Calculated properties

Crystal; Space group; System; experimental value; Functional; Remark; Result
FeNi8Au2; C2/m; -; -; GGA-PBEsol; -; volume 11.7 Å³/atom
In6O; R-3m; -; -; MACE-MPA-0 (machine-learned potential); -; volume 32.7 Å³/atom
PdIn2Br4Cl2; I4/mmm; uniaxially strained by -1% along [001]; -; r²SCAN; -; mean transverse strain 0.332 %
LiZrNiIn; P-43m; -; -; GGA-PBEsol; -; energy of formation -0.26 eV/atom
Mg2KAlTe4; I-42m; -; -; GW (G0W0@r2SCAN); -; calculated smallest direct gap 3.259 eV
Rb2CuCrCl6; P-3m1; moments aligned ↑↑↓; -; GGA-PBEsol; -; mean distance to the nearest neighbour 2.580 Å
ScAuAl; P-62c; -; -; GGA-PBEsol; -; "density 8.219 g/cm³; mean distance to the nearest neighbour 2.702 Å"
Ni5Ge; Cmmm; -; -; LDA; -; net moment 0.00 μB/atom
InN; P-6m2; -; InN (P63mc): volume 15.39 Å³/atom (diffraction); MS2; -; volume 13.0 Å³/atom
AgCuPS4; I-4; -; -; GGA-PBEsol; -; energy of formation -0.21 eV/atom
CsSnI2Br perovskite; P4/mmm; -; -; optB86b-vdW; doubtful: it includes the strain energy of another functional's geometry; energy relative to the Pmmm structure -17.58 meV/atom
Co2Pt4AuCu; P4mm; (110)-plane biaxial strain: -3%; -; PBEsol+DMFT; -; "largest lasting moment of a d shell in the paramagnet 1.359 μB; largest instantaneous moment of a d shell 1.813 μB; mass enhancement of the quasiparticles 2.485"